Calculated properties

CsAuF6 (R-3); r2SCAN meta-GGA; net magnetic moment: 0.00 μB/atom
RaPd$_{2}$Ga$_{2}$ (C2/c); r2SCAN meta-GGA; density: 7.96 g/cm³; energy above competing phases: 23 meV/atom; cohesive energy: 3.73 eV/atom; states at Fermi level: 0.45 per eV per atom
Ba$_{2}$Pd$_{2}$Zn (C2/c); r2SCAN meta-GGA; formation energy: -0.53 eV/atom
CsTlGe$_{2}$Cl$_{6}$ (R3); r2SCAN+rVV10; formation energy: -1.33 eV/atom
Mg3(BO3)2 (Pnnm); r2SCAN meta-GGA; calculated band gap: 6.19 eV
CdB2O4 (P63); a hybrid's calculation of manganese's light (HSE06 ΔSCF on r2SCAN+U's structure, scaled to measurement); energy of Mn²⁺'s emission: 2.30 eV
B2 RuGa (Pm-3m); r2SCAN meta-GGA; volume: 13.5 Å³/atom; vs experiment: volume = 13.64 Å³/atom (diffraction)
GdMg$_{3}$ (Fm$\bar{3}$m); r2SCAN meta-GGA; net magnetic moment: 0.00 μB/atom